DFT results

HSE gives Ca$_2$TiRuO$_6$ [I4/m] a largest spin moment on one atom of 1.177 μB. HSE gives Hf$_2$ZrVO$_8$ [Cmmm] (ε$_{biax}$ = -1.2% in the (001) plane) a largest spin moment on one atom of 0.989 μB. PBE+U predicts that K$_6$Co$_2$O$_5$ [P4$_2$/mnm] has a largest spin moment on one atom of 2.520 μB. r²SCAN predicts that K$_2$AgNiF$_6$ [Fm$\bar{3}$m] has a largest spin moment on one atom of 1.500 μB. r²SCAN predicts that Cr3Nb5VO21 [Cm] has a largest spin moment on one atom of 2.610 μB. PBE+rVV10L+U predicts that CdMnTe$_2$ [Cmmm] (ε$_{biax}$ = +2% in the (100) plane) has a largest spin moment on one atom of 4.535 μB. GGA-PBE predicts that CuAlCr$_4$S$_8$ [F$\bar{4}$3m] (ε$_{biax}$ = +1% in the (111) plane) has a largest spin moment on one atom of 3.004 μB. As measured, unstrained CuAlCr4S8 (F-43m) has an ordered moment of 2.2 μB (for Cr, 2 K, powder neutron diffraction). r²SCAN predicts that K$_2$Fe$_4$O$_7$ [P$\bar{3}$1m] has a largest spin moment on one atom of 4.050 μB. PBE+U predicts that Cu2CoNi9O16 [P-4m2] has a largest spin moment on one atom of 3.000 μB. PW91 predicts that Cs2MoLiF6 [Fm-3m] has a largest spin moment on one atom of 2.515 μB. GGA-PBE predicts that W$_3$MnNi$_2$C [Fd$\bar{3}$m] has a largest spin moment on one atom of 2.140 μB. GGA-PBEsol predicts that Ba$_2$SiMnS$_6$ [P$\bar{3}$m1] has a largest spin moment on one atom of 2.722 μB. r²SCAN predicts that a two-dimensional (2D) nanosheet of MnMgSSe (remark: not the ground state) has a largest spin moment on one atom of 4.239 μB. GGA-PBE predicts that LuLa$_6$Ni$_3$ [P6$_3$mc] has a largest spin moment on one atom of 0.000 μB. GGA-PBE predicts that MgFeCr4O8 [Imm2] has a largest spin moment on one atom of 3.428 μB. HSEsol predicts that TaVSn$_2$S$_6$TeSe [P3m1] (ε$_{biax}$ = +0.8% in the (0001) plane) has a largest spin moment on one atom of 1.638 μB. GGA-PBE predicts that K$_2$NiF$_4$ [I4/mmm] ([100]–[001] shear strain: +1.5%) has a largest spin moment on one atom of 1.593 μB, an energy relative to the unstrained cell of 0.187 meV/atom and a shear stress of 0.261 GPa. When unstrained K2NiF4 (K2NiF4 type, I4/mmm) is measured, the ordered moment is 2 μB (for Ni). PBE+U predicts that Pb2MnV6O18 [R3] has a largest spin moment on one atom of 4.540 μB. PBE+U gives NaRh$_3$Cr$_2$O$_8$ [R3m] a largest spin moment on one atom of 3.600 μB. PBE+U predicts that Rb$_2$NiC$_2$O$_6$ [Fdd2] has a largest spin moment on one atom of 1.780 μB. GGA-PBE predicts that LiCo$_6$Ge$_6$ [P6/mmm] has a largest spin moment on one atom of 0.000 μB. GGA-PBE gives VIn$_2$Ga [P4$_2$/mnm] a largest spin moment on one atom of 0.800 μB. r²SCAN gives V$_7$AgO$_{12}$ [C2/m] a largest spin moment on one atom of 1.920 μB. r²SCAN gives CsKCrF5 [Cmcm] a largest spin moment on one atom of 2.840 μB.